| formula | space group | case | lab value | theory | remark | result |
|---|---|---|---|---|---|---|
| ScInN2 | P4mm | - | - | PET-OMat-S (machine-learned potential) | without LO-TO splitting | highest Γ-point phonon frequency 612 1/cm |
| KInS$_{2}$ | P3m1 | - | KInS2 (C2/c): volume 27.91 Å³/atom (diffraction) | DFT-HSE06 | - | volume per atom 26.2 Å^3/atom |
| Mo$_{2}$C | Pnnm | - | - | DFT-HSE06 | - | volume per atom 12.1 Å^3/atom |
| ZrTa$_{2}$AlC$_{2}$ | P6$_{3}$mc | - | - | DFT-r2SCAN | - | D(E) averaged from about 0.4 eV below to about 0.4 eV above E$_{F}$ 0.286 states/eV per atom |
| Ca3MgO4 | Cmmm | - | - | BEEF-vdW | - | volume per atom 13.2 Å^3/atom |
| Fe$_{2}$NiPd | Cmmm | lattice parameters set to Fe$_{2}$PtPd values | - | MS0 | - | magnetization M 1.80 μB per atom |
| tetragonal Fe$_{2}$B | - | under 8 GPa pressure | Fe2B (CuAl2 type, I4/mcm) at ambient pressure: saturation moment per atom 1.27 μB | v2-sregTM | - | magnetization M 1.34 μB per atom |
| Sc$_{4}$PAsBi$_{2}$ | P2/m | under 1 GPa pressure | - | DFT-PBEsol | - | volume per atom 22.0 Å^3/atom |
| Al$_{3}$PAs$_{2}$ | I$\bar{4}$m2 | - | - | PBEsol+D3(BJ) | - | polycrystalline shear wave velocity 3.510 km s⁻¹; Debye temperature Θ$_{D}$ from the average sound velocity 418.4 K |
| LiFeF$_{4}$ | Cmmm | uniaxially strained by +0.8% along [100] | - | LDA+U | - | max. atomic spin moment m$_{s}$ 4.225 μB |
| ZnN | F$\bar{4}$3m | - | - | DFT-r2SCAN | - | lattice parameter a 4.523 angstrom; crystallographic density D$_{x}$ 5.698 g/cm^3; mean nearest-neighbour distance 1.959 angstrom; mean Zn–neighbor distance (4 nearest neighbors) 1.959 angstrom |
| In2BiSb | P4mm | - | - | DFT-PBEsol | - | D(E) averaged from about 0.4 eV below to about 0.4 eV above E$_{F}$ 0.355 states/eV per atom; frequency of the highest optical mode at Γ in the computed cell 134.6 1/cm; energy relative to the composition-weighted average of InBi and InSb in their P4/nmm forms 2.155 meV per atom |
| PdPt$_{2}$As$_{2}$ | R$\bar{3}$m | - | - | DFT-r2SCAN | without LO-TO splitting | highest Γ-point phonon frequency 208 1/cm |
| TiTaWAl | Pmmm | - | - | DFT-PBEsol | - | bulk modulus 187 GPa |
| MgZnO2 | I41/amd | at 5 GPa | MgZnO2 (alloy, P63mc): band gap 4.5 eV (film) | TPSSh | - | calculated lowest direct band-gap energy E$_{dir}$ 4.357 eV |
| Al$_{5}$As$_{4}$Sb | R3m | - | - | r2SCAN+D3(BJ) | - | heat of formation -0.50 eV atom⁻¹ |
| LiGePSe | R3m | - | - | HSE12s | - | calculated E$_{gap}$ 0.89 eV |
| Ca3BBiO3 | P63/mmc | - | - | DFT-r2SCAN | - | volume per atom 18.6 Å^3/atom |
| wurtzite ZnSe | - | - | volume 22.39 Å³/atom (diffraction) | DFT-r2SCAN | - | volume per atom 22.7 Å^3/atom |
| Ag$_{2}$HgGeS$_{4}$ | I$\bar{4}$2m | (001) in-plane biaxial strain of -2% | - | DFT-HSE06 | - | calculated E$_{gap}$ 1.36 eV |
| AgIn2NiBiSb | C2 | at 2 GPa | - | DFT-PBEsol | - | D(E) averaged from about 0.2 eV below to about 0.2 eV above E$_{F}$ 0.464 states/eV per atom |
| Mg3Zn2S5 | I-4m2 | - | - | DFT-PBEsol | doubtful: two programs disagree under PBEsol | lowest Γ-point phonon frequency excluding acoustic modes (imaginary reported as negative) 53.26 1/cm; birefringence Δn (n$_{e}$ − n$_{o}$) -0.036 |
| In$_{4}$AlP$_{5}$ | R3m | - | Al0.2In0.8P (P63mc): band gap 1.8 eV (nanostructure, 300 K, broad cathodoluminescence peak assigned to the shell) | DFT-HSE06 | - | calculated lowest direct band-gap energy E$_{dir}$ 1.718 eV |
| CaOBr | C2/m | - | - | DFT-PBEsol | - | Debye temperature Θ$_{D}$ from the average sound velocity 169.4 K |